DFT results

compound	symmetry	system	method	remark	result	experiment
ferroelectric LiTaO3	R3c	+3% uniaxial strain along [0001]	PBEsol	-	energy relative to the unstrained cell 6.494 meV/atom; uniaxial stress, positive in tension 6.673 GPa	-
TaCuAl4	P4/mmm, No. 123	-	MACE-MPA-0 (machine-learned potential)	-	lowest optical phonon at the zone centre (negative if imaginary) 125.7 cm⁻¹	-
Hf2FeCoAl8	I4/mmm, No. 139	-	r2SCAN	-	energy of formation -0.30 eV/atom	-
nickel carbide (Ni3C)	R-3c, No. 167	+2.4% biaxial strain parallel to (0001), zero out-of-plane strain	PBEsol	without LO-TO splitting	top optical phonon 675 cm-1	-
Ca2La4CoNi3	Cm, No. 8	(001) biaxial strain, ε = -2%	r2SCAN+SOC	-	density of states within about 0.2 eV of the Fermi level 0.797 states/eV per atom; energy relative to the unstrained cell 5.683 meV/atom; mean in-plane stress, positive in tension -1.611 GPa	-
RuCuP	F-43m	-	AM05	-	theoretical band gap 0.00 eV	-
Pd2InSn	P4/mmm, No. 123	-	r2SCAN	-	resistivity times mean free path, ρλ (along c) 12.92 10⁻¹⁶ Ω m²	-
CdZnS2	R3m, No. 160	uniaxial [0001] strain of -1.6%	MACE-MPA-0 (machine-learned potential)	-	volume 23.0 Å³/atom	-
alpha-O	C2/m	-	BLYP+D3	without LO-TO splitting	top optical phonon 1468 cm-1	-
Hf2Sn2O	P-3m1, No. 164	-	PBEsol	-	volume 19.3 Å³/atom	-
CdGe2As2	R-3m, No. 166	-	LDA	-	lowest optical phonon at the zone centre (negative if imaginary) 70.12 cm⁻¹	-
Rh3Mg2In	P4/mmm, No. 123	-	HSE12s	-	theoretical band gap 0.00 eV	-
In2GaBSb2As2	Pmm2, No. 25	-	r2SCAN	-	lowest optical phonon at the zone centre (negative if imaginary) 42.38 cm⁻¹	-
scheelite-type strontium molybdate	I41/a, No. 88	(100) biaxial strain, ε = +1.5%	vdW-DF2	-	theoretical smallest direct gap 3.756 eV	-
In4AlP4Bi	Imm2	-	LDA	-	volume 25.8 Å³/atom	-
LaCr2Si2C	P4/mmm, No. 123	uniaxial [001] strain of +1%	r2SCAN	-	lattice constant a 3.995 Å; lattice constant c 5.488 Å; density 5.899 g/cm³; mean distance to the nearest neighbour 2.273 Å; shortest distance from Si to its first shell of neighbours 2.451 Å; longest distance from Si to its first shell of neighbours 3.161 Å	unstrained LaCr2Si2C (P4/mmm): a = 4.063, c = 5.43 Å (polycrystal, powder XRD)
Ba4H4At3I	I4mm, No. 107	-	PBEsol	-	theoretical smallest direct gap 2.397 eV	-
Zr2SSe2Te	Cm, No. 8	uniaxial [010] strain of -1%	rev-vdW-DF2	-	density of states within about 0.2 eV of the Fermi level 0.138 states/eV per atom; energy relative to the unstrained cell 0.827 meV/atom; uniaxial stress, positive in tension -0.868 GPa	-
In2O2ClBr	Pmm2, No. 25	-	MACE-MPA-0+D3(BJ) (machine-learned potential)	-	highest zone-centre vibration of the computed cell 579.7 cm⁻¹	-
lithium metatitanate (Li2TiO3)	Cmmm, No. 65	-	SCAN+rVV10	-	volume 9.1 Å³/atom	Li2TiO3 (C2/c): volume 8.86 Å³/atom (diffraction)
1T-molybdenum ditelluride	P-3m1, No. 164	-	rVV10	-	volume 26.6 Å³/atom	MoTe2 (P63/mmc): volume 24.96 Å³/atom (diffraction)
In2Ga2AlP5	R3m, No. 160	-	GFN1-xTB (tight binding)	-	lowest optical phonon at the zone centre (negative if imaginary) 37.03 cm⁻¹	-
La2NiTe	R-3m, No. 166	-	HSE03	-	volume 29.8 Å³/atom	-
SrInSn4	C2/m	-	optB88-vdW	-	density of states within about 0.4 eV of the Fermi level 0.429 states/eV per atom	-